According to HSE06+D3(BJ), boron monoselenide (R-3m, No. 166) (-2% isotropic strain within the (0001) plane) has a calculated Eg^dir of 4.171 eV.
Experimentally, unstrained AlP (F-43m) has a smallest direct gap of 3.62 eV (experimental value from Madelung's handbook). According to hybrid DFT (HSE06), cubic aluminium phosphide (+1.2% uniaxial strain parallel to [111]) has a calculated Eg^dir of 4.033 eV.
At the hybrid DFT (HSE06) level, MgAgGaSe3 (Cm) shows a calculated Eg^dir of 1.332 eV.
According to AM05, Mg3ZnS3Se (R3m, No. 160) (+1.5% isotropic strain within the (11-20) plane) has a calculated Eg^dir of 2.039 eV.
At the hybrid DFT (HSE06) level, BiAgF4 (I4_1/amd, No. 141) (+1.6% isotropic strain within the (001) plane) shows a calculated Eg^dir of 5.108 eV, an E_strained − E_unstrained of 2.769 meV/atom and a mean in-plane stress σ∥ (positive = tensile) of 1.762 GPa.
At the PBEsol+SOC level, AlPdZrLi (F-43m, No. 216) shows a calculated Eg^dir of 1.020 eV.
Measurements on La2O3 (C-form, Ia-3) find an optical gap of 5.6 eV (film, onset of strong absorption, UV absorption edge). According to DFT (PBEsol), hexagonal lanthanum(III) oxide ([0001], [11-20] shear strain component = +3.6%) has a calculated Eg^dir of 3.864 eV.
According to DFT (r2SCAN), ZrHf2SiO8 (I-42m, No. 121) has a calculated Eg^dir of 4.717 eV.
At the r2SCANh level, Ca2PF (Pmmn, No. 59) (+1% isotropic strain within the (001) plane) shows a calculated Eg^dir of 2.067 eV, an E_strained − E_unstrained of 1.477 meV/atom and a mean in-plane stress σ∥ (positive = tensile) of 1.103 GPa.
At the hybrid DFT (HSE06) level, Ti2Ge3C5 (R3m, No. 160) shows a calculated Eg^dir of 2.330 eV.
At the M11-L level, Ga2BAs3 (Imm2, No. 44) (in the Ga2BP3 lattice) shows a calculated Eg^dir of 1.471 eV.
According to DFT (PBEsol), Na2ThSnS4 (P2/m) has a calculated Eg^dir of 1.388 eV.
According to hybrid DFT (HSE06), Mg2Bi2O7 (C2/m) (on the lattice of Mg2V2O7) has a calculated Eg^dir of 2.250 eV.
According to DFT (r2SCAN), MgZn2Se2Te (P3m1) has a calculated Eg^dir of 1.006 eV.
According to GW (G₀W₀@r2SCAN), Zn3MgS2Te2 (C2, No. 5) has a calculated Eg^dir of 2.970 eV.
According to evGW@r2SCAN, stannite-type ZnAg2GeSe4 has a calculated Eg^dir of 0.804 eV.
At the hybrid DFT (HSE06) level, ZnMg3Se2Te2 (R3m, No. 160) (in the Cd3ZnSe2Te2 lattice) shows a calculated Eg^dir of 2.055 eV.
At the hybrid DFT (HSE06) level, In2Si2S3O3 (P1) (+2% uniaxial strain along [001]) shows a calculated Eg^dir of 2.880 eV, an E_strained − E_unstrained of 2.090 meV/atom and a tension-positive uniaxial stress of 1.925 GPa.
According to HSE12, SnIrSe (P2_1/c, No. 14) has a calculated Eg^dir of 1.615 eV.
At the MS2 level, Rb2I2BrCl (Cm, No. 8) ([001], [010] shear strain component = +2.25%) shows a calculated Eg^dir of 2.497 eV.
According to revPBE0, Y2CN2O2 (P6_3/mmc, No. 194) has a calculated Eg^dir of 6.125 eV.
According to PBEsol+D3(BJ), barium sulphite (P2_1/m, No. 11) (in the BaSeO3 lattice) has a calculated Eg^dir of 4.327 eV.
At the GW (G₀W₀@HSE06) level, Cd3BeS4 (I-42m, No. 121) shows a calculated Eg^dir of 3.089 eV.
At the evGW0@r2SCAN level, Al2PSb (Cm) shows a calculated Eg^dir of 1.776 eV.